DFT results

Compound & Space group & Case & Functional & Remark & Result & measured \\
\hline
Nb6CoCu & Pm-3 & +1.6% uniaxial strain along [001], other dimensions held & DFT (PBEsol) & - & DOS within ~0.2 eV of E$_{F}$ 0.962 states/eV per atom; E$_{strain}$ 4.386 meV atom⁻¹; uniaxial normal stress (compression negative) 5.717 GPa & - \\
ordered Sn$_{0.5}$Si$_{0.5}$C & #186 & shear strain of +3% between the [1$\bar{1}$00] and [0001] directions & DFT (PBE) & doubtful & m$_{e}$* 0.32 m0 & - \\
As$_{2}$Cl$_{2}$ScTa & #10 & - & PBE+D3(BJ) & - & DOS within ~0.2 eV of E$_{F}$ 0.397 states/eV per atom & - \\
As$_{2}$HgO$_{6}$ & #162 & (0001) in-plane biaxial strain of +0.75% & HSE06@PBE & - & computed E$_{g}$ 2.27 eV & - \\
AgNi & #123 & using the NiCu cell parameters & DFT (PBE) & doubtful & DOS within ~0.2 eV of E$_{F}$ 0.914 states/eV per atom & - \\
Zn4SSe2Te & P3m1 & +0.8% biaxial strain in the (0001) plane & GW (G0W0@PBE) & - & computed E$_{g}$ 1.23 eV & - \\
fcc titanium & - & - & DFT (PBE) & - & volume per atom 17.4 A^3/atom & Ti (P63/mmc): volume = 17.66 Å³/atom (diffraction) \\
AuSn$_{3}$ & #225 & - & DFT (r2SCAN) & - & DOS within ~0.2 eV of E$_{F}$ 0.452 states/eV per atom & - \\
NbTe$_{4}$W & - & freestanding sheet & DFT (PBE) & - & electron work function 4.84 eV & - \\
ordered In$_{0.5}$Ga$_{0.5}$P$_{0.25}$Sb$_{0.75}$ & #160 & - & revPBE & - & volume per atom 31.7 A^3/atom & - \\
CrPtO2 & C2/m & -2% biaxial strain in the (010) plane & DFT (PBEsol) & - & a-axis length 4.737 Å; unit-cell edge length b 2.967 Å; unit-cell parameter c 6.177 Å; mass per unit volume 11.00 g/cm^3; average distance from each atom to its closest neighbor 1.943 Å; shortest O–neighbor distance in the first coordination shell 1.933 Å & - \\
AlCdGaTe$_{4}$ & #82 & - & DFT-LDA & - & computed direct band gap 1.383 eV & - \\